| crystal | space group | system | theory | volume [Å³ per atom] | observed |
|---|---|---|---|---|---|
| PtS | P42/m | - | DFT (PBEsol) | 16.9 | PtS (P42/mmc): volume = 18.36 Å³/atom (diffraction) |
| Ba4Ti2PtO10 | Cmce | - | PET-MAD-S 1.6 (machine-learned potential) | 15.0 | volume = 14.81 Å³/atom (diffraction) |
| Na4Tl2CSe | R-3m | - | MACE-MPA-0 (machine-learned potential) | 24.7 | - |
| Li2BiNbO6 | R-3 | - | DFT (PBE) | 11.6 | - |
| SrMg2N2 | P-3m1 | - | PET-OMat-S (machine-learned potential) | 14.7 | - |
| CuAu-ordered AlGaAs2 | P-4m2 | - | PET-OMAD-S (machine-learned potential) | 22.8 | - |
| hcp Cu | P63/mmc | +2% biaxial strain in the (0001) plane | DFT-LDA | 11.2 | unstrained Cu (Fm-3m): volume = 11.60 Å³/atom (diffraction) |
| SnSb2O4 | R-3m | - | r2SCAN+D3(BJ) | 15.7 | - |